At the r2SCAN meta-GGA level, delta-Ni₂Al₃ shows an atomic volume of 13 Å³/atom.
At the DFT (PBEsol) level, antiperovskite Ca3PbO (space group Pm-3m) (at 1 GPa) shows an atomic volume of 22 Å³/atom. In experiments on Ca3PbO (Pm-3m) at ambient pressure, the volume is 22.77 Å³/atom (diffraction).
According to HSE06 hybrid DFT, orthorhombic GeSiO₄ (space group Cmmm, No. 65) has a calculated band gap of 5.1 eV.
According to r2SCAN meta-GGA, Ag2Se (space group P212121) (+1.5% biaxial strain in the (001) plane, other dimensions held) has a mean nearest-neighbour (NN) spacing of 2.680 Å, a shortest Ag nearest-neighbour distance of 2.673 Å and a longest Ag–X distance (X = first-shell neighbor) of 3.574 Å.
At the MS2 level, tetragonal BaSrOSe (space group P4/mmm, No. 123) shows a calculated lowest direct band-gap energy E_dir of 1.975 eV.
According to r2SCAN meta-GGA, Zr3NbC4 (space group R-3m) (+2% biaxial strain in the (0001) plane) has an atomic volume of 13 Å³/atom.
According to GFN1-xTB (tight binding), monoclinic Cu₃BrI₂ (space group Cc, No. 9) has an atomic volume of 28 Å³/atom.
According to DFT (PBEsol), CdTe (remark: without LO-TO splitting) has a highest Γ-point phonon frequency of 142 cm^-1. Measurements on it find a highest zone-centre phonon of 141 cm⁻¹ (Raman scattering).
According to MACE-MPA-0 (machine-learned potential), Li2TaNbO6 (space group P4/m) (remark: without LO-TO splitting) has a highest Γ-point phonon frequency of 873 cm^-1.
At the DFT (PBE) level, rhombohedral Bi₂RuFeO₆ (space group R3, No. 146) (biaxial ε_∥ = -2.4%, (0001) plane) (remark: not the ground state) shows a lattice strain Δd/d_0 of the (0001) planes of 3.781 %.
According to PET-MAD-S 1.6 (machine-learned potential), hexagonal Be₃AlPBi₂ (space group P6̄m2, No. 187) has an enthalpy of formation of 0.3 eV atom⁻¹.
According to DFT (PBE), hexagonal CaY₆Li (space group P6̄m2, No. 187) has a lattice parameter along the a axis of 7.216 Å, a lattice parameter c of 5.730 Å, a density of 3.730 g/cc and a mean nearest-neighbour (NN) spacing of 3.540 Å.
According to GFN1-xTB (tight binding), GaN (uniaxial strain ∥ [11̄00]: +2%) has a ΔE vs. the undeformed cell of 2.348 meV/atom and a σ_uniaxial (tensile > 0) of 2.905 GPa.
According to PET-OMAD-S (machine-learned potential), NiAs-type SnCu (space group P6₃/mmc, No. 194) has an atomic volume of 18 Å³/atom. Measurements on it find a volume of 19.33 Å³/atom (diffraction).
At the rVV10 level, trigonal SnPtSe₄ (space group P3̄m1, No. 164) (biaxial ε_∥ = +0.75%, (0001) plane) shows a lattice parameter along the a axis of 3.911 Å, a lattice parameter c of 11.00 Å, a density of 7.175 g/cc, a mean nearest-neighbour (NN) spacing of 2.687 Å, a shortest Sn nearest-neighbour distance of 2.782 Å and a longest Sn–X distance (X = first-shell neighbor) of 2.782 Å.
According to DFT (PBE), tetragonal Li₂ScInO₄ (space group I4̄m2, No. 119) has a lowest zone-center optical phonon frequency (negative if imaginary) of 120.6 cm^-1.
At the TPSS level, RbAgO (space group I4/mmm) (remark: doubtful) shows a directional harmonic mean hole mass ⟨1/m_h*⟩⁻¹ of 3.913 m_e.
According to SevenNet-l3i5 (machine-learned potential), Zr3Ti3In2C2 (space group P4mm) has a lowest zone-center optical phonon frequency (negative if imaginary) of 90.49 cm^-1.
At the PET-MAD-S 1.6 (machine-learned potential) level, monoclinic KSbSe₂ (space group P2/c, No. 13) shows an atomic volume of 33 Å³/atom. In the lab, KSbSe2 (P-1) shows a volume of 30.48 Å³/atom (diffraction).
At the vdW-DF-cx level, hexagonal Cr₃Fe₃Sn₂ (space group P6̄m2, No. 187) (uniaxial strain ∥ [0001]: -1%) shows a magnetic moment per atom of 0.9 Bohr magnetons per atom.
According to PBE0, rhombohedral In₂GaAlO₆ (space group R3, No. 146) (under 10 GPa) has a calculated lowest direct band-gap energy E_dir of 4.651 eV.
According to HSE06@PBE, monoclinic Sb₆SeTe₈ (space group Cm, No. 8) (+3.6% shear, axes [010] and [001]) (remark: doubtful: the step to a band edge, which was taken from another method's bands, may not hold here) has a calculated band gap of 0.0 eV.
According to rigid-ion Morse (force field), rhombohedral BaAl₂SnO₆ (space group R32, No. 155) (under 2.5 GPa) has an atomic volume of 11 Å³/atom.
According to DFT (PBEsol), tetragonal LaMnFeGe₂ (space group I4̄m2, No. 119) (uniaxial strain ∥ [110]: +3%) has a magnetic moment per atom of 0.8 Bohr magnetons per atom.
At the GW (G₀W₀@PBE) level, 1T-HfS₂ shows a calculated band gap of 1.8 eV. Experiment gives it a band gap of 2.0 eV (indirect).
At the r2SCAN meta-GGA level, ZrTaC2 (space group R-3m) shows a lowest zone-center optical phonon frequency (negative if imaginary) of 143.3 cm^-1.
At the DFT (PBEsol) level, MgCdTe2 (space group R3m) (-3% biaxial strain in the (0001) plane) shows a lattice parameter along the a axis of 4.441 Å, a lattice parameter c of 22.94 Å, a density of 4.984 g/cc, a mean nearest-neighbour (NN) spacing of 2.765 Å, a shortest Te nearest-neighbour distance of 2.751 Å and a longest Te–X distance (X = first-shell neighbor) of 2.794 Å.
According to DFT (PBE), Ta2Nb4C3 (space group C2/m) (C2/m order with 44% unlike pairs) has an average DOS within approximately ±0.2 eV of the Fermi level of 0.342 states/eV per atom and a total energy with respect to the C2/m configuration with 50% unlike-atom pairs of -0.235 meV/atom.
According to DFT (PBEsol), trigonal MgZn₅O₆ (space group P31m, No. 157) (biaxial ε_∥ = +1%, (101̄0) plane) has a ΔE vs. the undeformed cell of 1.245 meV/atom and a mean in-plane stress (negative in compression) of 1.847 GPa.
According to rigid-ion Morse (force field), tetragonal CaBaSn₂O₆ (space group P4/mmm, No. 123) (remark: without LO-TO splitting) has a highest Γ-point phonon frequency of 790 cm^-1.
At the revPBE level, Pt2Ir2GeSi3 (space group Pm) shows an enthalpy of formation of -0.6 eV atom⁻¹.
At the DFT (PBE) level, Be15Tm6Fe8 (space group Fm-3m) shows a lattice parameter along the a axis of 11.36 Å.